Simulation summary

Within MACE-MPA-0 (machine-learned potential), Cu3 Ni1 Pd1 in C2/c, #15 is found to have a Voigt–Reuss–Hill shear modulus of 55.12 GPa, a polycrystalline Young's modulus (Hill) of 147.4 GPa, a VRH Poisson's ratio of 0.337, a polycrystalline longitudinal sound velocity of 4.872 km s⁻¹, an isotropic aggregate VS of 2.417 km s⁻¹ and a Debye temperature from elastic constants of 347.8 K.
Within MGGAC, Hf2 S1 Se5 Sn1 in P3m1, #156 (-2% biaxial strain in the (0001) plane) is found to have an electron band mass of 0.46 mₑ.
Ca2 Ge1 Mn1 Si2 in Fddd, #70 was studied in PBE, where its calculated Eg sampled on the k-grid (possibly larger than the full-zone gap, set to 0 when less than 0.1 eV) equals 0.00 eV.
Within r2SCAN, Cu4 Mg1 Mn1 Zn2 in P4/mmm, #123 is found to have a DOS within ~0.4 eV of EF of 0.302 states/eV per atom and a largest atomic spin magnetic moment of 3.937 μ_B.
Within r2SCAN, vacancy-ordered double perovskite Rb2SeBr6 in Fm-3m is found to have a calculated minimum direct band gap of 2.286 eV.
Within r2SCAN, Al1 Co1 Ir1 Ti1 in P4₂22, #93 (on the lattice of TiCoNiAl) is found to have a DOS within ~0.4 eV of EF of 0.296 states/eV per atom, a spin polarisation of the electronic states near the Fermi level of 76.35 %, a Voigt–Reuss–Hill shear modulus of 125.5 GPa, a polycrystalline Young's modulus (Hill) of 329.2 GPa, a single-crystal elastic constant C11 of 413.1 GPa and a single-crystal elastic constant C12 of 227.4 GPa.
Cd4 Fe5 Mn1 in P4/mmm, #123 (on the lattice of MnFe5Ga4) was studied in HSE12, where its calculated energy band gap equals 0.00 eV.
F1 La1 O3 Sr2 in P4/nmm, #129 was studied in PBEsol, where its formation energy per atom equals -3.01 eV atom⁻¹.
CoGe₂ (cobalt digermanide) in C2/m, #12 (+2% biaxial strain in the (001) plane) was studied in SevenNet-0 (machine-learned potential), where its energy relative to the unstrained structure equals 3.333 meV per atom and its direction-averaged in-plane stress σip (positive for tension) equals 1.830 GPa.
C2 N2 Ta1 Zr3 in R3̄m, #166 (+2% biaxial strain in the (0001) plane) was studied in PET-OMat-S (machine-learned potential), where its volume per atom equals 12.4 Å³/atom.
Within optB86b-vdW, Au3 Hf2 Rh1 in P4mm, #99 is found to have a formation energy per atom of -0.71 eV atom⁻¹.
Ti4CoNi3 in Cm was studied in r2SCAN, where its DOS within ~0.4 eV of EF equals 0.736 states/eV per atom.
Experimentally, Zn3V2O8 (Cmce) has a density of 5000 kg/m³. Zn₃V₂O₈ (zinc orthovanadate) in R3̄m, #166 was studied in HSE06, where its unit-cell edge length a equals 6.016 Å, its c equals 13.87 Å, its density equals 4.883 g/cc, its nearest-neighbor distance averaged over all atoms equals 1.784 Å, its shortest Zn–neighbor distance in the first coordination shell equals 2.038 Å and its maximum first-shell Zn–neighbour separation r_max equals 2.159 Å.
BiAs3Se6 in P21/m (+1.5% biaxial strain in the (001) plane) was studied in mTASK, where its calculated energy band gap equals 1.01 eV.
C12H14N4O2 in P21/c (at 3 GPa) was studied in HLE16 (remark: doubtful), where its hole eff. mass (directional harmonic avg.) equals 8.519 mₑ.
Mn4C in Pm-3m was studied in HSE06 (remark: doubtful), where its bulk modulus B0 equals 78 GPa.
Mn1 Pt15 in Pm3̄m, #221 was studied in vdW-DF2, where its DOS within ~0.4 eV of EF equals 1.223 states/eV per atom, its spin polarisation of the electronic states near the Fermi level equals 4.67 % and its largest atomic spin magnetic moment equals 3.774 μ_B.
Within HSE06, AgFe2GaTe4 in Aem2 (remark: not the ground state) is found to have a largest atomic spin magnetic moment of 3.543 μ_B.
Within PBEsol, ordered Sn₂.₅Ge₀.₅Pb₂ in Cm, #8 is found to have a volume per atom of 36.1 Å³/atom.
Experimentally, C10H11NTe (P-1) has a = 7.886, b = 8.385, c = 9.336 Å (single crystal, 294 K, single-crystal X-ray diffraction, on the paper's own axes). C₁₀H₁₁NTe in P1̄, #2 (at 1 GPa) was studied in r²SCAN+D3(BJ), where its unit-cell edge length a equals 7.173 Å, its lattice parameter b equals 8.304 Å, its c equals 8.825 Å, its density equals 2.034 g/cc, its nearest-neighbor distance averaged over all atoms equals 1.169 Å and its shortest C–neighbor distance in the first coordination shell equals 1.070 Å.
Within LDA, Ca1 Cu2 Ge1 S2 Se2 in C2, #5 is found to have an electron band mass of 0.15 mₑ.
Within HSE06, Cr1 Mo1 P2 in P6̄m2, #187 (P-6m2 order with 19% unlike pairs) is found to have a DOS within ~0.4 eV of EF of 0.322 states/eV per atom.
cubic Laves phase ZrCo₂ (+1.5% biaxial strain in the (001) plane, other dimensions held) was studied in LDA, where its calculated energy band gap equals 0.00 eV.
Co2 Fe1 Pd1 in P4/mmm, #123 was studied in EAM (force field), where its single-crystal elastic constant C44 equals 87.32 GPa, its VRH Poisson's ratio equals 0.353, its polycrystalline longitudinal sound velocity equals 5.031 km s⁻¹, its isotropic aggregate VS equals 2.399 km s⁻¹ and its Debye temperature from elastic constants equals 347.4 K.